First-principles data

AgCuIn2 (P3m1) by DFT-PBEsol → volume 19 Å^3/atom
Cu (Fm-3m), +0.8% biaxial strain in the (001) plane by DFT (LDA) → volume 11 Å^3/atom [observed: unstrained Cu (Fm-3m): volume 11.58 Å³/atom (diffraction)]
ordered MoSe0.5Te1.5, two-dimensional crystal, -0.5% uniaxial strain along a shortest lattice vector by DFT-PBE → resulting in-plane strain in the transverse direction 0.113 %
2H-SiC (No. 186), -1% uniaxial strain along [0001] by Tersoff (force field) (remark: without LO-TO splitting) → maximum zone-center phonon frequency (no LO-TO splitting) 1012 cm-1 [observed: unstrained SiC (3C (zinc blende), F-43m): highest zone-centre phonon 797.5 cm⁻¹ (292 K, FTIR reflectance)]
YScTa2O8 (P2), -0.75% biaxial strain in the (010) plane by PET-OMat-S (machine-learned potential) → volume 12 Å^3/atom
gold indium telluride (AuInTe2) (No. 156) by MACE-MPA-0 (machine-learned potential) → volume 36 Å^3/atom
Ge1 Hf3 O8 (No. 12) by PBE0@PBE → calculated lowest direct bandgap 4.952 eV
GaAl2B3N6 (Cm) by DFT-PBEsol → CBM effective mass 0.60 m0
AlZrGeN (P-6m2), at 1.5 GPa by DFT (LDA) (remark: doubtful) → electronic density of states near the Fermi level (within about 0.2 eV) 0.275 states/eV per atom
Hf3TiN4 (Pm-3m) by PET-OMat-S (machine-learned potential) → isotropic shear modulus μ (Hill approximation) 144.4 GPa, modulus of elasticity (Hill average) 365.6 GPa, elastic tensor component C11 530.6 GPa, elastic tensor component C12 125.6 GPa, elastic tensor component C44 114.8 GPa, Hill-averaged Poisson ratio 0.266
sodium lanthanum hafnium oxide (NaLaHf2O6) (No. 38), at 2 GPa by DFT-PBEsol → CBM effective mass 0.76 m0
Ni-Co-Pd compound Ni2CoPd (No. 123) by EAM (force field) → isotropic shear modulus μ (Hill approximation) 55.66 GPa, modulus of elasticity (Hill average) 149.3 GPa, elastic tensor component C11 254.8 GPa, elastic tensor component C12 85.76 GPa, elastic tensor component C13 136.8 GPa, elastic tensor component C33 181.7 GPa
strontium magnesium tungsten oxide (Sr2MgWO6) (No. 87) by HSEsol → calculated band gap 4.3 eV [observed: optical gap 3.6 eV (at room temperature, from the onset of optical absorption)]
HgCr2Al2O7 (C2/c) by DFT (r2SCAN) → largest single-site spin moment (m_max) 2.860 Bohr magnetons
B1 AlP by PET-OMat-S (machine-learned potential) → volume 16 Å^3/atom
Ba1 Hf1 O6 Sr1 Ti1 (No. 25), -4.5% biaxial strain in the (001) plane, other dimensions held by DFT (LDA) → static dielectric constant ε0 30
ordered In0.8Al0.2P (No. 160) by PET-MAD-S 1.6 (machine-learned potential) (remark: without LO-TO splitting) → maximum zone-center phonon frequency (no LO-TO splitting) 439 cm-1
chromium manganese silicide (Cr3MnSi4) (No. 146), +0.8% biaxial strain in the (0001) plane by DFT-PBE (remark: doubtful) → magnetic moment per atom 0.4 μB per atom
ordered Cd0.5Zn0.5O (No. 156) by SevenNet-0 (machine-learned potential) → volume 15 Å^3/atom
scandium bismuth iron oxide (ScBi2FeO6) (No. 146), -2% biaxial strain in the (0001) plane by DFT-PBE → magnetic moment per atom 0.5 μB per atom
Pt-Ni compound PtNi4 (No. 166), -2% biaxial strain in the (0001) plane by DFT-PBE → electronic density of states near the Fermi level (within about 0.2 eV) 1.635 states/eV per atom, spin polarization near EF -77.63 %, largest single-site spin moment (m_max) 0.709 Bohr magnetons, average of the two in-plane principal stresses (tension taken as positive) -9.304 GPa
ScLuBiAlO6 (R3) by DFT (r2SCAN) (remark: without LO-TO splitting) → maximum zone-center phonon frequency (no LO-TO splitting) 680 cm-1
PdPt2Co3O6 (C2/m) by r²SCAN+rVV10 → volume 10 Å^3/atom
Fe1 Ni2 O6 P1 (No. 146) by DFT-PBE → formation enthalpy -1.2 eV atom⁻¹
lanthanum lutetium oxide (LaLuO3) (No. 156) by DFT-PBE → calculated band gap 4.2 eV [observed: LaLuO3 (perovskite, Pnma): optical gap 5.6 eV]
wurtzite InN (P63mc), -0.75% biaxial strain in the (10-10) plane by DFT-PBE → lowest zone-center optical phonon frequency (negative if imaginary) 83.53 cm-1
ordered W0.5Mo0.5S2 (No. 187) by DFT (LDA) → hole effective mass (harmonic mean over directions) 0.667 m0
Li3Pb (Fm-3m) by PET-OMAD-S (machine-learned potential) → volume 18 Å^3/atom [observed: volume 18.69 Å³/atom (diffraction)]
Mg1 Mn1 O1 Se1 (No. 6) by DFT-PBEsol (remark: doubtful: it includes the strain energy of another functional's geometry) → formation enthalpy -1.2 eV atom⁻¹
Be1 Se1 Te1 Zn1 (No. 25), +2.4% biaxial strain in the (100) plane by DFT (LDA) → calculated lowest direct bandgap 1.052 eV
Ba2YNbO6 (Fm-3m), +1.5% biaxial strain in the (001) plane by DFT (r2SCAN) (remark: doubtful) → hole effective mass (harmonic mean over directions) 1.478 m0
Co-Pt-Cu compound CoPtCu (No. 156), +1.6% biaxial strain in the (0001) plane by LAK → electronic density of states near the Fermi level (within about 0.2 eV) 0.669 states/eV per atom, average Fermi velocity 4.529 10⁵ m/s, spin polarization near EF -53.15 %, largest single-site spin moment (m_max) 2.169 Bohr magnetons